{"formula": "La₆AlTe₂", "sg": "P-62m", "xc": "HISS", "computed VBM–CBM gap [eV]": 0.00}
{"formula": "Cu₂SnS₃", "sg": "Cmc2₁", "xc": "PBEsol+U", "computed VBM–CBM gap [eV]": 0.15}
{"formula": "(0001) TiTa₆Nb₂ surface", "sg": "P-3m1", "case": "film 17.0 angstroms in thickness", "xc": "r²SCAN", "computed VBM–CBM gap [eV]": 0.00}
{"formula": "CsPbSe₃", "sg": "P-1", "xc": "HSEsol", "computed VBM–CBM gap [eV]": 1.25}
{"formula": "(110) TiNb surface", "sg": "I4/mmm", "case": "film 14.7 angstroms in thickness", "xc": "r²SCAN+SOC", "computed VBM–CBM gap [eV]": 0.00}
{"formula": "Rb₆AsBi", "sg": "P-6m2", "xc": "MN12-SX", "computed VBM–CBM gap [eV]": 0.17}
{"formula": "(100) Pt₄Si surface", "sg": "P4/nmm", "case": "film 5.9 angstroms in thickness", "xc": "HSE", "computed VBM–CBM gap [eV]": 0.00}
{"formula": "Sc₆WSb₂", "sg": "P-62m", "xc": "GGA-PBEsol", "computed VBM–CBM gap [eV]": 0.00}
{"formula": "(101) Nb₅Al₃ surface", "sg": "I4/mcm", "case": "film 4.5 angstroms in thickness", "xc": "GGA-PBEsol", "computed VBM–CBM gap [eV]": 0.00}
{"formula": "Sr₂Ca₄La", "sg": "P3m1", "xc": "HSE", "computed VBM–CBM gap [eV]": 0.00}
{"formula": "(110) Ti₅Pd surface", "sg": "P4/mmm", "case": "film 4.1 angstroms in thickness", "xc": "HSE12s", "computed VBM–CBM gap [eV]": 0.00}
{"formula": "Hf4GeC2Bi", "sg": "P-6m2", "case": "(11-20) surface, 8.3 Å film", "xc": "HSE", "computed VBM–CBM gap [eV]": 0.00}
{"formula": "(010) ordered In₀.₅Al₀.₅Se surface", "sg": "P-1", "case": "film 20.2 angstroms in thickness", "xc": "HSE", "computed VBM–CBM gap [eV]": 1.27}
{"formula": "(11-20) ordered Cd₀.₈Zn₀.₂S₀.₂Te₀.₈ surface", "sg": "R3m", "case": "film 4.4 angstroms in thickness", "xc": "vdW-DF2", "computed VBM–CBM gap [eV]": 1.75}
{"formula": "(100) CaY₃Zr₂N₆ surface", "sg": "C2/m", "case": "film 14.2 angstroms in thickness", "xc": "GGA-PBEsol", "computed VBM–CBM gap [eV]": 0.00}
{"formula": "(100) FePtNi₂ surface", "sg": "I-4m2", "case": "film 3.6 angstroms in thickness", "xc": "HSE", "computed VBM–CBM gap [eV]": 0.00}
{"formula": "(010) BaN₃Cl surface", "sg": "P2₁/m", "case": "film 4.4 angstroms in thickness", "xc": "HISS", "computed VBM–CBM gap [eV]": 6.18}
{"formula": "(100) zircon-type LuVO₄ surface", "sg": "I4₁/amd", "case": "film 3.5 angstroms in thickness", "xc": "r²SCAN+D3(BJ)-ATM", "computed VBM–CBM gap [eV]": 3.81, "experiment": "bulk LuVO4 (I41/amd): band gap 3.87 eV (luminescence excitation spectra)"}
{"formula": "(100) Ba₂InO₃Br surface", "sg": "P4/nmm", "case": "film 8.5 angstroms in thickness", "xc": "HSE", "computed VBM–CBM gap [eV]": 2.71}
{"formula": "Ti2TaAl3", "sg": "Cmmm", "case": "(010) surface, 11.9 Å film", "xc": "r²SCAN", "computed VBM–CBM gap [eV]": 0.00}
{"formula": "(010) Sc₆Au₅Ga surface", "sg": "Cmmm", "case": "film 7.1 angstroms in thickness", "xc": "HISS", "computed VBM–CBM gap [eV]": 0.00}
{"formula": "(010) ordered BeHg₀.₅Zn₀.₅S₂ surface", "sg": "Cm", "case": "film 5.5 angstroms in thickness", "xc": "HSE", "computed VBM–CBM gap [eV]": 3.16}
{"formula": "(0001) Nb₃W surface", "sg": "R-3m", "case": "film 5.6 angstroms in thickness", "xc": "r²SCAN", "computed VBM–CBM gap [eV]": 0.00}
{"formula": "HfSn₂S₂Se₄", "sg": "C2/m", "xc": "HISS+SOC", "computed VBM–CBM gap [eV]": 1.11}
{"formula": "K2MgH3F", "sg": "Immm", "case": "(010) surface, 10.1 Å film", "xc": "HISS", "computed VBM–CBM gap [eV]": 3.70}
{"formula": "HfSe₂", "sg": "Pca2₁", "xc": "HSE", "computed VBM–CBM gap [eV]": 1.53, "experiment": "HfSe2 (phase not stated): band gap 1.13 eV (single crystal, 298 K, indirect, E perpendicular to c, optical transmission)"}
{"formula": "(110) Hf₂Nb₂CN₃ surface", "sg": "P2/m", "case": "film 8.0 angstroms in thickness", "xc": "HISS", "computed VBM–CBM gap [eV]": 0.00}
{"formula": "ordered Ba₀.₅Sr₀.₅SnO₂", "sg": "Pmm2", "xc": "GGA-PBEsol", "computed VBM–CBM gap [eV]": 1.13}
{"formula": "(10-10) NiAuSn₆ surface", "sg": "R-3", "case": "film 3.7 angstroms in thickness", "xc": "r²SCAN", "computed VBM–CBM gap [eV]": 0.00}
{"formula": "(110) MgLa₃Al₂ surface", "sg": "P4/mmm", "case": "film 10.6 angstroms in thickness", "xc": "GGA-PBEsol", "computed VBM–CBM gap [eV]": 0.00}
{"formula": "Hf6Sb2As", "case": "(10-10) film, about 13 Å thick (on the ordered crystal's own axes), with Zr for the outermost Hf", "xc": "HISS", "computed VBM–CBM gap [eV]": 0.00}
{"formula": "CrPdAs", "sg": "Pnma", "case": "(001) surface, 11.3 Å film", "xc": "GGA-PBEsol", "computed VBM–CBM gap [eV]": 0.00}